Calculated properties

CsSbTe2 in R3m | AK13 | calculated smallest direct gap 1.697 eV
strontium orthoplumbate in P21/m, pressure: 4 GPa | r²SCAN | calculated smallest direct gap 2.096 eV; vs measured: Sr2PbO4 (Pbam): optical gap 1.75 eV (roughly, at room temperature, by diffuse reflectance, on a powder)
Cd2MgO3 in P3m1 | HSE | calculated smallest direct gap 1.435 eV
ZrGeO4 in I41/amd, +0.5% biaxial strain in the (001) plane | DD-r2SCANH | calculated smallest direct gap 7.400 eV
CaSiO2S in P4mm | HSE | calculated smallest direct gap 2.596 eV
GeSb2Te4 in R3m, +2% biaxial strain in the (0001) plane, other dimensions held | HSE12s | calculated smallest direct gap 0.405 eV
B2NP in Pmc21 | rSCAN | calculated smallest direct gap 1.234 eV
B20 RuGe, [111] axis strained uniaxially by -1% | GW (G0W0 from HSE06) (remark: doubtful) | calculated smallest direct gap 0.622 eV; vs measured: unstrained RuGe (B20 cubic, P213): band gap 0.15 eV (ceramic, electrical resistivity)
GeSe2O6 in P21/c, (100) in-plane biaxial strain of -0.5% | HSE | calculated smallest direct gap 5.875 eV; vs measured: unstrained GeSe2O6 (P21/c): band gap 5.27 eV (powder, optical diffuse reflectance)
Li3Sb in Fm-3m, +2.4% shear strain between [110] and [001] | HSE | calculated smallest direct gap 2.997 eV | energy relative to the unstrained cell 1.589 meV/atom | shear stress 1.229 GPa; vs measured: Li3Sb (Fm-3m): smallest direct gap 3.1 eV (film, optical)
NaSr2LiCl6 in R3 | DFT-LDA | calculated smallest direct gap 5.002 eV
MgLuNO in P4/mmm, on the lattice of MgScNO | HSE12s | calculated smallest direct gap 1.793 eV
V2SnO6 in C2/c | HSE | calculated smallest direct gap 1.323 eV | hole mass (harmonic mean over directions) 0.619 m_e
ScCuBe2Te4 in I-42m | HSE | calculated smallest direct gap 2.283 eV
CuInAl3GaO8 in R3m, -0.5% biaxial strain in the (0001) plane | HSE | calculated smallest direct gap 1.506 eV | energy relative to the unstrained cell 0.544 meV/atom | mean in-plane stress, positive in tension -1.730 GPa
Sn2Te5 in C2/m | r2SCANh | calculated smallest direct gap 1.179 eV